Computed values

formula & symmetry & system & functional & remark & result & experiment \\
\hline
BaKBiTe3 & P21/m & - & vdW-DF2 & doubtful: it includes the strain energy of another functional's geometry & formation energy -1.08 eV per atom & - \\
CrCoPt2 & P4/mmm & +4.5% biaxial strain in the (001) plane & MGGAC & doubtful & mean Fermi velocity 2.735 10⁵ m/s & - \\
NbC (niobium carbide) & P-6m2 & +0.8% uniaxial strain along [0001] & SevenNet-0 (machine-learned potential) & - & volume 11.9 Å³ per atom & unstrained NbC (Fm-3m): volume 11.16 Å³/atom (diffraction) \\
Y$_2$Ge$_2$Te$_7$ & C2/m & - & HSE06 & - & calculated band gap 0.00 eV & - \\
C$_2$H$_4$N$_2$NiSe$_4$ & P2$_1$/c & on the lattice of C2H4N2NiS4 & rVV10 & - & calculated smallest direct gap 1.012 eV & - \\
C$_3$Te$_2$ & Cmce & at 4 GPa & r2SCAN+D3(BJ) & - & volume 17.1 Å³ per atom & - \\
La$_4$Pd$_3$Li & Pmm2 & - & PET-OMAD-S (machine-learned potential) & without LO-TO splitting & highest zone-center phonon 328 cm⁻¹ & - \\
Y$_2$Ru$_6$Al$_3$B & P-6m2 & - & PBEsol & - & density of states within about 0.4 eV of the Fermi level 1.050 states/eV per atom & - \\
Al2SbP & I-42d & - & TPSS & - & volume 26.2 Å³ per atom & - \\
HgI & F-43m & at 0.5 GPa & r2SCAN+D4 & - & density of states within about 0.2 eV of the Fermi level 0.800 states/eV per atom; mean Fermi velocity 3.689 10⁵ m/s; enthalpy relative to the I4/mmm structure 427.7 meV/atom & - \\
Zn2Sn2As3P & C2 & - & LC-ωPBE & - & calculated smallest direct gap 5.562 eV & - \\
ordered MgMo$_{0.75}$W$_{0.25}$N$_2$ & Imm2 & -3% biaxial strain in the (001) plane, other dimensions held & mBJ & - & calculated smallest direct gap 1.708 eV & - \\
Dy3Ag3Si2Ge & P-62m & - & PET-OMat-S (machine-learned potential) & - & volume 20.4 Å³ per atom & - \\
AlGa3P2As2 & Cm & - & LDA & - & volume 21.3 Å³ per atom & - \\
Cs3AuGe4 & Pmmn & - & r2SCAN & - & calculated band gap 1.09 eV & - \\
CuAl3P2Te2 & P-4m2 & - & SCAN+rVV10 & - & electron effective mass 0.40 electron masses & - \\
Ca$_2$PdGa$_3$Al$_4$ & P-4m2 & - & PBEsol & - & formation energy -0.46 eV per atom & - \\
Nb$_5$W$_4$Co & P4/mmm & - & r2SCAN & not the ground state; doubtful & elastic constant C33 371.3 GPa; elastic constant C44 47.31 GPa; Poisson's ratio (Hill average) 0.365; longitudinal speed of sound in a polycrystal 5.060 km/s; transverse speed of sound in a polycrystal 2.331 km/s; elastic Debye temperature 308.1 K & - \\
C & C2/m & +1% uniaxial strain along [100], other dimensions held & vdW-DF2 & - & electron effective mass 0.47 electron masses & unstrained C (diamond, Fd-3m): electron mass 0.386 m_e (single crystal, conductivity, time-resolved cyclotron resonance) \\
Hf6ZnBi2 & P-62m & - & PET-MAD-S 1.6 (machine-learned potential) & - & lowest optical phonon at the zone centre (negative if imaginary) 70.18 cm⁻¹ & - \\
CuZn7 & R-3m & - & LDA & - & density of states within about 0.4 eV of the Fermi level 0.268 states/eV per atom & - \\
ordered Ge$_{0.9}$Sn$_{0.1}$ & I-4 & - & PET-OMAD-S (machine-learned potential) & - & bulk modulus 60 GPa & - \\
WCo$_2$Ni & P4/mmm & - & BEEF-vdW & - & formation energy 0.01 eV per atom & - \\
ordered Ta$_{0.6}$Nb$_{0.4}$C & Immm & +1.5% biaxial strain in the (010) plane & HSE06 & - & calculated band gap 0.00 eV & - \\
ordered Si$_{0.25}$Ge$_{0.75}$ & P3m1 & -1.5% biaxial strain in the (0001) plane & PBEsol & doubtful: the gap is so narrow that the bands may be crossed or inverted & calculated smallest direct gap 0.216 eV & - \\
HfTiCu & Cmmm & - & PET-OMat-S (machine-learned potential) & - & bulk modulus 113 GPa & - \\
PdCl2 & Pa-3 & - & HSE06 & - & density of states within about 0.4 eV of the Fermi level 0.515 states/eV per atom & - \\
Sr2Hg2InGa5 & C2 & - & GAM & - & density of states within about 0.2 eV of the Fermi level 0.308 states/eV per atom & - \\
Co2Pd2Ni3 & Cm & +4.5% shear strain between [010] and [100] & PBEsol & - & mean distance to the nearest neighbour 2.470 Å; shortest distance from Co to its first shell of neighbours 2.433 Å; longest distance from Co to its first shell of neighbours 2.634 Å & - \\
Ge$_{10}$SiC & Cm & at 1 GPa & LDA & - & density of states within about 0.4 eV of the Fermi level 0.094 states/eV per atom & - \\
SrIrRhO6 & P-31c & - & MACE-MPA-0 (machine-learned potential) & - & volume 14.5 Å³ per atom & - \\
ScAgIn2 & Fm-3m & - & r2SCAN & - & lowest optical phonon at the zone centre (negative if imaginary) 82.33 cm⁻¹ & - \\